formula & space group & system & functional & remark & result & measured \\
\hline
Cd$_2$N$_2$SeS$_5$ & P1, no. 1 & - & vdW-DF-cx & doubtful: it includes the strain energy of another functional's geometry & alloy formation enthalpy from the R$\bar{3}$ parent compounds CdNSe$_3$ and CdNS$_3$ -1.197 meV/atom & - \\
KNa4CuO2Se & P4/mmm & - & r2SCAN+D3(BJ) & - & average volume per atom 20.2 Å³ per atom & - \\
paraelectric barium monoaluminate & - & -1.5% [1$\bar{1}$00] uniaxial strain & r2SCAN meta-GGA & - & strain energy E$_s$ 1.216 meV/atom; uniaxial stress σ (positive in tension) -1.737 GPa & - \\
Sc$_2$InAlN$_4$ & Pm, no. 6 & -2% [010] uniaxial strain & DFT (PBEsol) & - & total (electronic + ionic) dielectric constant 12.7 & - \\
MnPdCuGe$_2$ & I$\bar{4}$m2, no. 119 & - & r2SCAN meta-GGA & - & net magnetic moment μ 0.77 μ_B/atom & - \\
ordered Ga$_{0.25}$Al$_{0.25}$In$_{0.5}$As$_{0.5}$P$_{0.25}$Sb$_{0.25}$ & Pm, No. 6 & - & PET-OMat-S (machine-learned potential) & - & incompressibility 53 GPa & - \\
digallium pentatelluride & I4/m, no. 87 & - & DFT-LDA & - & theoretical energy gap 0.68 eV & Ga2Te5 (I4/m): smallest direct gap 1.36 eV (film, optical absorption corrected for scattering) \\
Li$_2$ReCl$_6$ & R$\bar{3}$, no. 148 & - & HSE06+D3(BJ) & - & formation energy -1.41 eV/atom & - \\
Zr3Ti3CoSe2 & P-62m & - & SevenNet-0 (machine-learned potential) & - & average volume per atom 17.6 Å³ per atom & - \\
orthorhombic VIr & - & +2.4% [010] uniaxial strain & SG4 & - & density of states N(E) averaged over approximately E$_F$ ± 0.2 eV 0.743 states/eV per atom; ⟨v$_F$⟩ 2.492 10⁵ m/s; strain energy E$_s$ 6.217 meV/atom; uniaxial stress σ (positive in tension) 6.218 GPa & - \\
TiNbSi4 & F222 & - & HSE06 hybrid DFT & - & theoretical energy gap 0.00 eV & - \\
Zn$_2$HgBeS$_4$ & R3m & +1.5% uniaxial strain along [1-100], other dimensions held & DFT (PBEsol) & doubtful & total (electronic + ionic) dielectric constant 11.4 & - \\
Mg$_6$GeO$_8$ & Fm$\bar{3}$m, no. 225 & - & r2SCAN meta-GGA & - & CBM effective mass 0.38 m₀ & - \\
SrSnAs & Cmcm & - & PET-OMat-S (machine-learned potential) & - & wavenumber of the lowest-lying optical phonon at the Brillouin zone centre (negative if imaginary) 25.53 cm^-1 & - \\
Sr$_2$Ru$_4$Si$_2$AsP & Amm2, no. 38 & - & PBEsol+DMFT & - & largest local d moment surviving at long times in the paramagnet 0.074 μB; largest instantaneous d-electron local moment 1.411 μB; quasiparticle mass enhancement 1/Z 1.097 & - \\
LiRuBr$_4$ & I$\bar{4}$, no. 82 & - & PBEsol+SOC & doubtful & direction-averaged hole mass m$_h$ (harmonic mean) 2.725 m₀ & - \\